Computed values

At the DFT-r2SCAN level, SrRu4Si2 in #65 shows a density of 7.96 g/cc, a cohesive energy of 5.61 eV atom⁻¹ and a DOS(E_F) of 0.347 per eV per atom.

According to DFT-r2SCAN, Zn4MoN4 in #82 has a calculated smallest direct gap of 1.86 eV.

At the DFT-HSE06 level, GdBiO3 in #194 shows a calculated electronic band gap of 3.04 eV. Experiment gives GdBiO3 (fluorite-type cubic, Fm-3m) a band gap of 2.25 eV (powder, UV-Vis diffuse reflectance).

At the r2SCAN+rVV10 level, Fe5AgSe2 in #38 shows a density of 6.71 g/cc, an E_hull (compound itself excluded from the hull) of 188 meV per atom, a cohesive energy of 4.15 eV atom⁻¹ and a DOS(E_F) of 0.51 per eV per atom.

According to r2SCAN+U+rVV10, BiCoGaO6 in #149 has a magnetic moment of 0.00 Bohr magnetons per atom.

At the derived from r2SCAN and from AFQMC on cohesion (with the RPA's size correction) level, Be3WN4 in #121 shows an AFQMC cohesive energy density of 0.648 eV/Å³.

According to r2SCAN+rVV10, CuSn3As5 in #1 has an enthalpy of formation of -0.06 eV atom⁻¹.

According to r2SCAN+rVV10, AgTaSb2S6 in R-3m has a magnetic moment of 0.00 Bohr magnetons per atom.

At the DFT-HSE06 level, Nb2V4O9 in #158 shows a calculated smallest direct gap of 1.17 eV.

At the r2SCAN+rVV10 level, La2FeTe4 in #5 shows an enthalpy of formation of -1.24 eV atom⁻¹.

At the DFT-r2SCAN level, V4MnNiIrSn in #164 shows an average volume per atom of 14.1 Å³/atom.

At the DFT-r2SCAN level, MgAl2Si2 in P42/nmc shows an enthalpy of formation of 0.05 eV atom⁻¹.

At the r2SCAN+rVV10 level, ordered MgTe0.5Se0.5 in #115 shows an average volume per atom of 29.5 Å³/atom.

According to r2SCAN+rVV10, Na2CuP in #63 has a calculated electronic band gap of 0.79 eV.

At the DFT-r2SCAN level, Sc7HfO4N4 in #166 shows a bulk modulus B of 205 GPa.

According to r2SCAN+U, Cu3MnO4 in C2/m has a density of 5.75 g/cc and an E_hull (compound itself excluded from the hull) of 13 meV per atom.

According to r2SCAN+rVV10, Sc3InHf2S10 in #141 has a magnetic moment of 0.00 Bohr magnetons per atom.

According to r2SCAN+rVV10, NiAs-type magnesium selenide in #194 has a bulk modulus B of 63 GPa. When MgSe (Fm-3m) is measured, the bulk modulus is 62.8 GPa (powder, energy-dispersive X-ray diffraction under pressure).

At the HSEsol level, Mg2SiO4 (magnesium orthosilicate) in #227 shows an average volume per atom of 9.2 Å³/atom. Experimentally, it has a volume of 9.36 Å³/atom (diffraction).

At the DFT-r2SCAN level, Cs2NiO3 in #57 shows an enthalpy of formation of -1.27 eV atom⁻¹.

According to r2SCAN+rVV10, AlSi5B23(1-10) in #1 has a surface energy of 1.96 J/m^2.

According to revTPSS, Ti5BAs3 in #193 has a density of 6.27 g/cc and a DOS(E_F) of 0.43 per eV per atom.

At the DFT-r2SCAN level, Ba2Ni3 in #164 shows an average volume per atom of 27.8 Å³/atom.

At the DFT-r2SCAN level, MnAl2Sn in P4/mmm shows a largest site-resolved magnetic moment of 3.96 μ_B, a magnetization of 0.63 T, a Fermi-level spin polarization magnitude of 17 % and an energy by which FM order is favored over the best competing order of 24 meV per magnetic atom.

According to DFT-r2SCAN, LaFeGa4Ge2 in #123 has a bulk modulus B of 80 GPa.

At the r2SCAN+U level, Sc3WO6 in #206 shows a largest site-resolved magnetic moment of 1.51 μ_B, a magnetization of 0.00 T and an energy by which FM order is favored over the best competing order of -10 meV per magnetic atom.

According to DFT-r2SCAN, MnPtGa in F-43m has a bulk modulus B of 118 GPa.

At the DFT-r2SCAN level, the (013) surface of CoSi (cobalt monosilicide) in #14 (no spin) shows a vacuum work function of 5.03 eV. Measurements on CoSi (P213) find a work function of 4.87 eV (polycrystal).

According to r2SCAN+U, Gd2Ni2O5 in #58 has a density of 7.82 g/cc and an E_hull (compound itself excluded from the hull) of 133 meV per atom.

At the DFT-r2SCAN level, TiSi2N4 in #61 shows a calculated smallest direct gap of 1.91 eV.

At the DFT-r2SCAN level, Ba3MoOSe4 in P-1 shows a largest site-resolved magnetic moment of 0.21 μ_B and an energy by which FM order is favored over the best competing order of -11 meV per magnetic atom.

At the DFT-PBEsol level, LiFe3Al4 in I4/mmm shows a calculated electronic band gap of 0.00 eV.